Simulation summary

α-Sn in Fd-3m, (111) surface, 11.3 Å film, hydrogen-capped
functional: DFT (PBEsol)
E_vac − E_CBM: 4.5 eV

lead calcium hydride (PbCaH4) in Pmn21, no. 31, (100) face, 7.2 Å thick film
functional: DFT (r2SCAN)
valence band maximum below the vacuum level: 4.7 eV

LaY3P4 in I4/mmm, (100) surface, 8.7 Å film
functional: DFT (PBE)
electron work function: 3.7 eV

Li4TaBiNbVO12 in R3
functional: DFT (PBEsol)
E_form: -2.2 eV/atom

HfSSe in P3m1, no. 156, two-dimensional crystal, 2 monolayers
functional: HSE06@PBE
calculated band gap: 1.5 eV

tantalum tin selenide (TaSnSe4) in P2/m, no. 10, two-dimensional crystal, 2 monolayers
functional: rVV10
remark: doubtful: the cells may differ in a second way, such as a distortion that only some of them made, so their differences needn't come from the stated change
average DOS within approximately ±0.2 eV of the Fermi level: 0.402 states/eV per atom

Al4N3P in P3m1, no. 156, S-on-P substitution, on 1 of 4 sublattice sites
functional: PET-MAD-S 1.6 (machine-learned potential)
energy of substitution: -1.4 eV

GaSe, sheet
functional: HSE06@PBE
calculated largest energy gap near the Fermi level: 2.800 eV
calculated occupied-unoccupied gap: 2.800 eV

ordered Hf0.5Zr0.5O2 in P21/m, no. 11
functional: DFT (PBEsol)
calculated band gap: 4.1 eV

HfTiSi2 in Pmc21, Mn substituting for Ti, 1 in 8
functional: AM05
average DOS within approximately ±0.4 eV of the Fermi level: 0.410 states/eV per atom
spin polarization around the Fermi energy: 7.51 %
net spin magnetisation per cell: 2.869 μB
highest spin moment of any atom: 2.804 μB

SbTe2 in P-3m1, no. 164, Pb-on-Sb substitution, on 1 of 9 sublattice sites
functional: DFT (PBEsol)
lattice parameter along the a axis: 4.365 Å
cell parameter along the c axis: 5.611 Å
average of the 6 shortest interatomic distances from the doping site: 3.154 Å
per-atom volume change ΔV/V0: 0.622 %

InGaAl2Sb4 in Cm, (010) surface, 8.8 Å film
functional: DFT (PBEsol)
mean NN distance: 2.674 Å
slab thickness d between the centres of the outermost atoms: 7.467 Å
shortest interatomic contact: 2.629 Å

Ta6C2N in P312, no. 149, (11-20) face, 8.1 Å thick film
functional: DFT (r2SCAN)
surface energy: 3.7 J/m^2

Sc2Nb2AuAg in Cm
functional: PET-OMat-S (machine-learned potential)
Hill shear modulus: 33.97 GPa
VRH-averaged elastic modulus E: 91.79 GPa

CdI2-type PtSe2, two-dimensional crystal, 1 ML
functional: DFT-LDA
remark: doubtful: it includes the strain energy of another functional's geometry
energy of cleavage: 0.5 J/m^2

Mg4CdS5 in I-4m2, (100) surface, 6.0 Å film
functional: DFT (PBEsol)
calculated band gap: 2.6 eV

aluminum indium gallium arsenide (AlIn2Ga3As6) in P31m, no. 157, (10-10) face, 12.3 Å thick film
functional: DFT (PBEsol)
E_vac − E_CBM: 4.0 eV

ruthenium niobium vanadium oxide (Ru2NbVO8) in Immm, no. 71
functional: DFT-LDA
net spin moment: 0.1 μB/atom

B1 SnC, Ga-on-Sn substitution, on 1 of 16 sublattice sites
functional: PBE+D3
remark: doubtful
average DOS within approximately ±0.4 eV of the Fermi level: 0.402 states/eV per atom

CdCoF4 in Cmmm, (010) surface, 6.9 Å film
functional: RPBE
surface energy: 0.4 J/m^2

RbSrCl3 in P4/mbm
functional: PBE+D3(BJ)+SOC
remark: doubtful: it includes the strain energy of another functional's geometry
E_form: -2.6 eV/atom

orthorhombic GeS in Pnma, no. 62, Br-on-S substitution, biaxial ε∥ = +1.2% on (100), 12.5% Br
functional: rev-vdW-DF2
calculated largest energy gap near the Fermi level: 0.723 eV
calculated occupied-unoccupied gap: 0.000 eV
measured: undoped GeS (orthorhombic layered, Pnma): band gap 1.69 eV (80 K, optical absorption)

Fe2CoNi intermetallic in P4/mmm, no. 123, (110) face, 6.1 Å thick film
functional: AM05
remark: doubtful: the cell's symmetry or starting geometry may have kept it from a lower structure
average DOS within approximately ±0.2 eV of the Fermi level: 0.937 states/eV per atom
spin polarization around the Fermi energy: -66.21 %
highest spin moment of any atom: 2.926 μB

Ga5AlZnAgHf4 in P-1, no. 2
functional: PW91
average DOS within approximately ±0.4 eV of the Fermi level: 0.508 states/eV per atom

gallium selenide (Ga2Se3) in P6122, no. 178
functional: HSE06@PBE
calculated band gap: 2.0 eV
measured: Ga2Se3 (β, Cc): band gap 1.98 eV (300 K, indirect, optical absorption)

yttrium oxide (Y2O3) in P21/m, no. 11
functional: DFT (r2SCAN)
E_form: -3.9 eV/atom
measured: Y2O3 (cubic, Ia-3): formation enthalpy -455.4 kcal/mol, or -3.95 eV/atom (298 K)

PdTeSe in P3m1, no. 156, S-on-Se substitution, on 1 of 9 sublattice sites
functional: r2SCAN+rVV10
average DOS within approximately ±0.4 eV of the Fermi level: 0.403 states/eV per atom

hafnium zirconium nitride (HfZr2N3) in P-3m1, no. 164
functional: SevenNet-0 (machine-learned potential)
Hill shear modulus: 97.66 GPa
VRH-averaged elastic modulus E: 261.2 GPa
elastic tensor component C11: 392.5 GPa
elastic tensor component C12: 195.9 GPa
elastic tensor component C13: 217.0 GPa
elastic tensor component C33: 363.6 GPa

titanium oxide (TiO2) in P3121, no. 152, (10-11) face, 7.8 Å thick film
functional: DFT (PBE)
mean NN distance: 1.821 Å
slab thickness d between the centres of the outermost atoms: 5.257 Å
shortest interatomic contact: 1.808 Å

copper gallium telluride (CuGaTe2) in R-3m, no. 166, (11-20) face, 6.0 Å thick film
functional: DFT (PBEsol)
average DOS within approximately ±0.2 eV of the Fermi level: 0.761 states/eV per atom

lutetium nickel arsenide (LuNi4As2) in P42/mnm, no. 136
functional: DFT (PBEsol)
average DOS within approximately ±0.4 eV of the Fermi level: 0.708 states/eV per atom

B2 MnV, (110) face, 4.0 Å thick film
functional: DFT (PBEsol)
remark: doubtful
average DOS within approximately ±0.2 eV of the Fermi level: 1.248 states/eV per atom